r2SCAN gives NaTe3 (P-3c1, #165) a magnetization M of 0.00 μB/atom.

DD-r²SCANH with spin-orbit coupling predicts that ThGe2O6 (P-31m, #162) has a calculated band gap E_g of 7.39 eV.

r2SCAN gives GdNi2S (Pnma, #62) an E_form of -0.69 eV/atom.

r2SCAN predicts that orthorhombic BaCl2 has a magnetization M of 0.00 μB/atom.

r2SCAN gives Ca6Ir2Ge (I4/mcm) a mean atomic volume of 26.9 Å3/atom.

r²SCAN+rVV10 gives Cs2WI6 (I4/mmm, #139) an E_form of -0.91 eV/atom.

r2SCAN gives Eu2MgCl6 (P-3, #147) a mean atomic volume of 23.5 Å3/atom.

a test of r²SCAN+U's magnetic order (no splitting calculated) gives MnO2 (Fd-3m) an average altermagnetic splitting ⟨ΔE⟩ from HSE06 of 0.000 eV.

PBE gives Y2Rh2Sn (P4/mbm) a calculated band gap E_g of 0.00 eV.

When BaFeO3 (perovskite type) is measured, the density is 6.303 g/cm³ (X-ray cell volume). r2SCAN predicts that BaFeO3 (R3m, #160) has a mass density of 6.16 g/cm3, a decomposition energy (negative if stable) of -64 meV atom⁻¹ and a cohesion energy of 5.31 eV/atom.

r2SCAN gives KGaMo2O8 (P-3m1, #164) a bulk modulus K of 42 GPa.

r²SCAN+U predicts that Ni5TiO2F10 (P-421m) has a magnetization M of 0.00 μB/atom.

r²SCAN+U predicts that Cs6FeMo2O10 (P-1, #2) has a magnetization M of 0.00 μB/atom.

HSE06 predicts that YOBr (Pmmn, #59) has a calculated band gap E_g of 5.65 eV.

r²SCAN+U gives rhodonite (CaMn4Si5O15) a G of 49.9 GPa and a Young's modulus of 130 GPa.

r2SCAN predicts that Y2Nb3Si4 (P21/c) has a mean atomic volume of 18.0 Å3/atom.

r²SCAN+rVV10 predicts that CsTaS3 (Pnma, #62) has an E_form of -1.37 eV/atom.

r²SCANh predicts that BeIn2S4 (Fd-3m, #227) has a magnetization M of 0.00 μB/atom.

r2SCAN gives UNi2Be3 (P6/mmm, #191) (remark: the magnetic order is undecided) a largest local moment of 1.78 Bohr magnetons, a volume magnetization μ_0M of 0.43 T, a Fermi-level spin polarization magnitude of 36 % and a min(E_non-FM) − E_FM of 1 meV per magnetic atom.

r2SCAN predicts that SrZnSb2 (Pnma, #62) has a mass density of 5.84 g/cm3, a decomposition energy (negative if stable) of -6 meV atom⁻¹, a cohesion energy of 2.78 eV/atom and a density of states at the Fermi energy of 0.05 per eV per atom.

r2SCAN gives Na2AgCuF6 (P21/c, #14) a calculated band gap E_g of 0.42 eV.

HSE06 gives B3O4NH2 (C2, #5) an E_form of -1.78 eV/atom.

r2SCAN gives NaFe2CrS4 (P3m1, #156) a mass density of 3.55 g/cm3 and a cohesion energy of 4.07 eV/atom.

HSE06 predicts that Sn2IF3 (Cmcm) has a calculated band gap E_g of 3.11 eV.

r2SCAN predicts that BiGaO3 (Cm, #8) has a mean atomic volume of 13.0 Å3/atom.

r²SCAN+rVV10 gives La2AcAu3Sb4 (I-42d, #122) a mass density of 9.79 g/cm3, a decomposition energy (negative if stable) of 5 meV atom⁻¹ and a cohesion energy of 4.57 eV/atom.

r2SCAN predicts that LiTaNb (Cmme) has a magnetization M of 0.00 μB/atom.

r²SCAN+rVV10 predicts that NiC4N3 (C2/m) (no spin) has an E_form of 0.47 eV/atom.

r2SCAN gives Sc6PuO12 (R-3, #148) a mean atomic volume of 11.8 Å3/atom.

In the lab, CoRe2O8 (P-3m1) shows a saturation moment per atom of 0.1818 μB (powder, 2 K, VSM M-H curve to 9 T). r²SCAN+rVV10 gives CoRe2O8 (C2/m) a largest local moment of 2.57 Bohr magnetons and a volume magnetization μ_0M of 0.00 T.

PBEsol+DMFT at 600 K gives RhV2O6 (P42/mnm, #136) (double counting: following, kelvin: 600) a percentage of magnetic-ion-derived states at the poorer edge of the DMFT gap E_g, reported as 0 if E_g is zero or set by a wide band of 0.0 %.

r²SCAN+U predicts that Li5Mn4O10 (P1, #1) has a mass density of 4.10 g/cm3 and a decomposition energy (negative if stable) of 25 meV atom⁻¹.